DFT results

r2SCANh predicts that PdNiF₆ (palladium nickel fluoride) (space group R3̄) (under +0.75% shear between [0001] and [112̄0]) has a calculated electronic band gap of 2.93 eV.
HSE06 gives ordered ScAl₀.₅In₁.₅Se₃ (space group Cm) (remark: doubtful: the cells may differ in a second way, such as a distortion that only some of them made, so their differences needn't come from the stated change) a calculated electronic band gap of 1.34 eV.
AM05 gives RbNaZnS₂ (rubidium sodium zinc sulfide) (space group C2/c) a calculated electronic band gap of 2.42 eV.
PBEsol gives BaMgPt2In (space group I-4m2) (on the lattice of BaMgPt2Al) a calculated electronic band gap of 0.00 eV.
LDA gives ZrSnO₄ (zirconium tin oxide) (space group Pc) a calculated electronic band gap of 2.91 eV.
GW (G₀W₀@HSE06) predicts that AlIn3Si2S2 (space group C2) has a calculated electronic band gap of 1.80 eV.
r2SCAN0 predicts that In2Ga2S3Se (space group R3m) (+2% biaxial strain in the (0001) plane, other dimensions held) has a calculated electronic band gap of 2.24 eV.
HSE06 predicts that RbHgBiF₆ (rubidium mercury bismuth fluoride) (space group P312) has a calculated electronic band gap of 4.95 eV.
GW (G₀W₀@HSE06) predicts that GeSe (space group Pnma) (on the lattice of SnSe) has a calculated electronic band gap of 1.79 eV. When unstrained GeSe (orthorhombic distorted rocksalt, Pnma) is measured, the band gap is 1.1 eV.
TASK gives W₂SnS₃Se₃ (space group Cm) (+1.6% biaxial strain parallel to (001), zero out-of-plane strain) a calculated electronic band gap of 0.43 eV.
TM gives TeO₂ (space group Fdd2) a calculated electronic band gap of 3.26 eV. Experimentally, TeO2 (P41212) has an optical gap of 3.69 eV (from a Tauc plot for an indirect gap, at room temperature, by diffuse reflectance, on a powder).
LDA gives SrCuPb (space group P63/mmc) a calculated electronic band gap of 0.00 eV.
r2SCAN predicts that CsAlC₂S₂O₄ (space group P1̄) has a calculated electronic band gap of 3.29 eV.
TPSS gives NaCl-type BaO a calculated electronic band gap of 2.04 eV. Experimentally, it has a band gap of 3.8 eV (cubic, 300 K).
sX-LDA predicts that Sr₄PbTe₅ (strontium lead telluride) (space group I4/mmm) has a calculated electronic band gap of 1.65 eV.
HISS gives SrTiO₃ (strontium titanium oxide) (space group P2₁/m) (uniaxial strain ε = +1.5% along [001]) a calculated electronic band gap of 6.58 eV. Measurements on unstrained SrTiO3 (perovskite, Pm-3m) find a band gap of 3.27 eV.